First-principles data

* ZrPt3Si3Ge (space group Pm, monoclinic), biaxial ε∥ = -2%, (001) plane: PET-OMAD-S (machine-learned potential) mean atomic volume 15.5 Å³ per atom
* cubic LaAlO3 (space group Pm-3m, cubic): GW (G0W0@PBEsol) calculated lowest direct bandgap 5.036 eV; vs measured: LaAlO3 (R-3c): band gap 5.6 eV (single crystal, optical measurement)
* SrN2 (space group I4/mmm, tetragonal), same cell size and shape as CaN2: DFT-PBEsol near-Fermi-level density of states (DOS, window half-width ≈ 0.2 eV) 0.409 states/eV per atom, mean magnitude of the group velocity on the Fermi surface 6.275 10⁵ m/s
* β-tin Ge: PET-MAD-S 1.6 (machine-learned potential) min. optical phonon freq. at Γ (imag. as negative) 81.81 cm^-1
* InGaAlP3 (space group Cm, monoclinic): MACE-MPA-0 (machine-learned potential) (remark: without LO-TO splitting) highest-frequency Γ mode without LO–TO splitting 414 cm^-1
* TaNb3V2C6 (space group C2/m, monoclinic), -0.8% uniaxial strain parallel to [010]: DFT-PBEsol near-Fermi-level density of states (DOS, window half-width ≈ 0.4 eV) 0.422 states/eV per atom, elastic strain energy 1.094 meV/atom, stress along the uniaxial loading direction (positive for tension) -4.141 GPa
* defect chalcopyrite CdGa2Te4 (space group I-4, tetragonal): PBE+D3(BJ) calculated lowest direct bandgap 1.117 eV
* Mg2Cr2Nb2O9 (space group C2, monoclinic): PBE+U highest spin moment of any atom 3.680 μ_B
* BaAl2HfO6 (space group P4/mmm, tetragonal), under 20 GPa pressure: HSE06@PBE calculated lowest direct bandgap 4.444 eV
* WFeCu2Sb2 (space group P4mm, tetragonal), +4.5% uniaxial strain parallel to [110]: DFT-PBEsol mean atomic volume 16.2 Å³ per atom
* SnWO5 (space group Pm, monoclinic): GW (G0W0@PBE) calculated lowest direct bandgap 2.419 eV
* HfTa2Nb3C6 (space group Cm, monoclinic): DFT-PBEsol near-Fermi-level density of states (DOS, window half-width ≈ 0.4 eV) 0.319 states/eV per atom